{"compound": "gamma-GaSe", "expt.": "band gap = 2.1 eV (Photoluminescence)", "method": "GW (G₀W₀@r2SCAN)", "calculated bandgap [eV]": 2.21}
{"compound": "tetragonal Ni6VGe", "space_group": "#123", "method": "DFT (r2SCAN)", "DOS at the Fermi level [per eV per atom]": 0.65}
{"compound": "hexagonal SnBaAsO", "space_group": "#186", "method": "r2SCAN+rVV10", "λ at the reflectance dip [nm]": 440, "reflectivity at the dip wavelength [%]": 28}
{"compound": "orthorhombic MnRbAsO", "space_group": "#26", "method": "DFT (r2SCAN)", "calculated lowest direct bandgap [eV]": 0.40}
{"compound": "monoclinic Ba2K4GeP4", "space_group": "#9", "method": "r2SCAN+rVV10", "conduction-band effective mass [mₑ]": 0.32}
{"compound": "tetragonal IrNi", "space_group": "#141", "method": "DFT (r2SCAN)", "electronic density of states N(E_F) with SO coupling [per eV per atom]": 1.09, "cohesion energy calculated with SO coupling [eV per atom]": 5.51}
{"compound": "Ba2As6O11", "space_group": "P1", "method": "DFT (r2SCAN)", "Pugh's ratio B/G": 1.74, "longitudinal sound velocity v_L [km s⁻¹]": 3.46, "shear sound velocity [km s⁻¹]": 1.97, "Debye sound velocity v_D [km s⁻¹]": 2.19, "Θ_D [K]": 254, "minimum lattice thermal conductivity κ_min [W/(m·K)]": 0.62}
{"compound": "orthorhombic TlRb3O2", "space_group": "#59", "method": "r2SCAN+rVV10", "conduction-band effective mass [mₑ]": 0.88}
{"compound": "monoclinic Y6C2SeS3", "space_group": "#12", "method": "DFT (r2SCAN)", "Im ε_inter at ħω = 0.5 eV": 17, "Im ε_inter at ħω = 0.75 eV": 10, "Im ε_inter at ħω = 1 eV": 9.6, "Im ε_inter at ħω = 1.25 eV": 3.9, "Im ε_inter at ħω = 1.5 eV": 2.5, "Im ε_inter at ħω = 2 eV": 4.2}
{"compound": "monoclinic C4H8CdO6", "space_group": "#14", "method": "r2SCAN with spin–orbit coupling", "SOC-corrected r2SCAN band gap [eV]": 5.11}
{"compound": "tetragonal InAgMg2", "space_group": "#139", "method": "DFT (r2SCAN)", "unscreened Drude plasma energy [eV]": 7.60, "minimum Drude plasma frequency over polarization directions [eV]": 7.41, "energy of the lowest-lying plasmon [eV]": 11.11, "negative of the ratio of the real to the imaginary part of the permittivity at 633 nm": 1.1, "solar absorptance at zero transmittance [%]": 18, "daylight transmission at 10 nm thickness [%]": 17}
{"compound": "orthorhombic PdCaP2O7", "space_group": "#74", "method": "DFT (r2SCAN)", "bulk modulus [GPa]": 80}
{"compound": "orthorhombic CoLuH3", "space_group": "#63", "method": "DFT (r2SCAN)", "average volume per atom [Å3/atom]": 8.6}
{"compound": "monoclinic Ga2VTa8", "space_group": "#12", "method": "DFT (r2SCAN)", "5d orbital population per Ta atom (occupied states)": 4.0, "normalized first moment of the occupied Ta 5d projected density of states about E_F [eV]": -1.97, "3d orbital population per V atom (occupied states)": 3.9, "normalized first moment of the occupied V 3d projected density of states about E_F [eV]": -1.32, "4s orbital population per Ga atom (occupied states)": 1.1, "normalized first moment of the occupied Ga 4s projected density of states about E_F [eV]": -7.29}
{"compound": "cubic Cs2FeCrC6N6", "space_group": "#225", "method": "DFT (r2SCAN)", "conduction-band effective mass [mₑ]": 4.70}
{"compound": "orthorhombic CeSrO2Br", "space_group": "#36", "method": "r2SCAN+U", "magnetic moment on the cerium atom [Bohr magnetons]": 0.91}
{"compound": "tetragonal Pt12Mg3Y", "space_group": "#123", "method": "DFT (r2SCAN)", "mean Bader charge on yttrium atoms [e]": 1.78, "mean Bader charge on magnesium atoms [e]": 1.66, "mean Bader charge on platinum atoms [e]": -0.56}
{"compound": "monoclinic NpCeSr2As4", "space_group": "#10", "method": "r2SCAN+rVV10", "density-of-states mass of conduction electrons [mₑ]": 16, "effective density of states for electrons at T = 300 K [cm^-3]": 1.6e+21, "energy difference from the first conduction band to the next with the same spin [eV]": 0.00, "effective mass of holes [mₑ]": 1.1, "effective hole mass for density of states calculations [mₑ]": 1.0, "effective density of states in the valence band at 300 K [cm^-3]": 2.7e+19}
{"compound": "VWRuPt", "space_group": "Pmmm", "method": "DFT (r2SCAN)", "mean Bader charge on vanadium atoms [e]": 1.14, "mean Bader charge on tungsten atoms [e]": 0.65, "mean Bader charge on ruthenium atoms [e]": -0.49, "mean Bader charge on platinum atoms [e]": -1.29}
{"compound": "Co2MnAl", "space_group": "P4/mmm", "method": "DFT (r2SCAN)", "mean Bader charge on cobalt atoms [e]": -1.21, "mean Bader charge on manganese atoms [e]": 0.44, "mean Bader charge on aluminum atoms [e]": 1.98}
{"compound": "monoclinic Co2EuCeGe2C", "space_group": "#8", "method": "DFT (r2SCAN)", "total magnetic moment per atom [μB per atom]": 0.00}
{"compound": "Sc3WC3", "space_group": "Cmcm", "method": "DFT (r2SCAN)", "ρ × λ (worst axis) [×10⁻¹⁶ Ω m²]": 39.3}
{"compound": "tetragonal Ti2SrBaO6", "space_group": "#107", "method": "r2SCAN shifted to the HSE06 gap", "direct optical absorption onset E_onset at 1 μm⁻¹ [eV]": 3.79, "calculated absorption onset relative to the band gap [eV]": 0.45, "direct optical absorption onset E_onset at 10 μm⁻¹ [eV]": 4.16, "α at 589 nm (direct transitions only) [per μm]": 0.00, "ideal solar cell efficiency for a 0.5 μm thick absorber with direct absorption only [%]": 0.3}
{"compound": "trigonal Ti2MnS6", "space_group": "#164", "method": "r2SCAN+rVV10 shifted to the HSE06 gap", "calculated absorption onset relative to the band gap [eV]": 0.52, "direct optical absorption onset E_onset at 10 μm⁻¹ [eV]": 1.35, "α at 589 nm (direct transitions only) [per μm]": 35, "ideal solar cell efficiency for a 0.5 μm thick absorber with direct absorption only [%]": 12.2}